| crystal | symmetry | system | method | volume [Å³ per atom] | measured |
|---|---|---|---|---|---|
| Cd₃Mg₂Se₂Te₃ | Imm2 | 2 GPa | SevenNet-l3i5 (machine-learned potential) | 31.2 | - |
| B₂TiV | Amm2 | 10 GPa | PET-OMat-S (machine-learned potential) | 9.4 | - |
| Ba₂Er₂O₅ | C2/m | under biaxial strain of +1.5% in the (010) plane | PET-OMat-S+D3(BJ) (machine-learned potential) | 17.4 | - |
| In₂SSnTe₂ | P3m1 | - | PET-MAD-S 1.6 (machine-learned potential) | 28.6 | - |
| GaInO₃ | R32 | - | PBEsol | 11.2 | GaInO3 (P63/mmc): volume = 11.42 Å³/atom (diffraction) |
| AgAsS₂Tl₂ | I-4m2 | 1 GPa | MACE-MPA-0 (machine-learned potential) | 27.5 | - |
| Mg2SeS | P-4m2 | 4 + 4 superlattice | PBEsol | 24.3 | - |
| wurtzite InP | P6₃mc | [1-100] axis strained uniaxially by +1.5% | MACE-MPA-0 (machine-learned potential) | 26.8 | unstrained InP (F-43m): volume = 25.41 Å³/atom (diffraction) |
| NiPd3Zn4As4 | P-43m | - | LDA | 16.1 | - |
| PbSSe | Pmn2₁ | - | AM05 | 29.6 | - |
| Ir4Sb4TeSe3 | R3 | - | PBEsol | 20.3 | - |
| InO₈V₂Y | I-4 | - | r2SCAN | 11.4 | - |
| rock-salt TeZn | Fm-3m | - | r2SCAN+SOC | 23.5 | TeZn (F-43m): volume = 28.08 Å³/atom (diffraction) |
| CeFeGe₃ | I4mm | 7.5 GPa | SCAN+rVV10 | 16.5 | - |
| BaCuSn₃ | I4mm | - | r2SCAN | 26.9 | - |
| Y3Au2Ga | P4/mmm | - | PBEsol | 22.3 | - |
| YNi3Mn2 | P6/mmm | - | MACE-MPA-0 (machine-learned potential) | 14.8 | - |
| C₄N₄PtZn | P4₂/mcm | - | PBEsol | 19.3 | - |
| RhV | P4/mmm | - | r2SCAN | 13.4 | volume = 13.58 Å³/atom (diffraction) |
| WMoS4 | P-6m2 | +4.5% biaxial strain in the (0001) plane | PET-OMat-S+D3(BJ) (machine-learned potential) | 18.8 | - |
| Pd₃Pt₂ | I4/mmm | - | r2SCAN | 15.0 | - |
| GeIrLa | P4/nmm | - | r2SCAN+rVV10 | 21.8 | - |
| Ca4SeTe3 | Cmmm | - | PBEsol | 29.7 | - |
| NOY₂ | C2/m | - | SevenNet-0 (machine-learned potential) | 14.5 | - |
| Ti₂V₃ | Fmmm | - | r2SCAN+SOC | 14.8 | - |
| HNaO₄Se | I-4 | - | r2SCAN | 11.8 | HNaO4Se (P21/c): volume = 13.01 Å³/atom (diffraction) |
| Ca3Ag2Ge | P4/mmm | - | MACE-MPA-0 (machine-learned potential) | 25.2 | - |
| orthorhombic LaScO3 | Pnma | -1.2% uniaxial strain along [010] | PBEsol | 13.0 | unstrained LaScO3 (Pnma): volume = 13.31 Å³/atom (diffraction) |
| α-N | Pa-3 | 3 GPa | vdW-DF-cx | 15.7 | - |
| half-Heusler RuTeZr | - | - | LDA | 20.0 | - |
| CuSn₂ | Fm-3m | - | PBEsol | 21.7 | - |
| OTi₄ | Pm-3m | - | HSEsol | 13.8 | - |